DFT results

At the r²SCAN+rVV10 level, YIrC (P42/mmc) shows an average volume per atom of 16.3 Å³ per atom.
At the r²SCAN+D4 level, Zr2BCl2 (P-3m1) shows an average volume per atom of 19.5 Å³ per atom.
When Ba7Ir12B12 (R-3m) is measured, the volume is 18.03 Å³/atom (diffraction). According to DFT (r2SCAN), Ba7Ir12B12 (R-3m) has an average volume per atom of 18.4 Å³ per atom.
As measured, SnO (P4/nmm) has a volume of 18.13 Å³/atom (296 K, diffraction). At the optB86b-vdW level, SnO (Pca21) shows an average volume per atom of 19.2 Å³ per atom.
At the DFT (r2SCAN) level, Ag6ZnGa (Fm-3m) shows an average volume per atom of 16.7 Å³ per atom.
At the r²SCAN+rVV10 level, ScI3 (P63/mmc) shows an average volume per atom of 44.7 Å³ per atom.
At the DFT (r2SCAN) level, Li2LaMg (Cmcm) shows an average volume per atom of 26.5 Å³ per atom.
At the DFT (r2SCAN) level, Na11Lu5C2P2 (P-3m1) shows an average volume per atom of 29.3 Å³ per atom.
At the DFT (r2SCAN) level, Cs2LuF5 (Amm2) shows an average volume per atom of 20.1 Å³ per atom.
At the DFT (r2SCAN) level, K3AlAs2O6 (P-3m1) shows an average volume per atom of 14.9 Å³ per atom.
According to r²SCAN+rVV10, Li2Si6O13 (Ccc2) has an average volume per atom of 12.5 Å³ per atom.
According to DFT (r2SCAN), InCr3Se6 (R-3) has an average volume per atom of 22.1 Å³ per atom.
Measurements on BAs (F-43m) find a volume of 13.63 Å³/atom (diffraction). At the DFT (r2SCAN) level, wurtzite BAs shows an average volume per atom of 13.7 Å³ per atom.
At the DFT (PBEsol) level, Hf3Tc3BeGe2 (P-62m) shows an average volume per atom of 15.4 Å³ per atom.
At the DFT (LDA) level, CaTe2Br (Cmcm) shows an average volume per atom of 27.8 Å³ per atom.
According to r²SCAN+D4, HgI3 (Pmmn) has an average volume per atom of 43.1 Å³ per atom.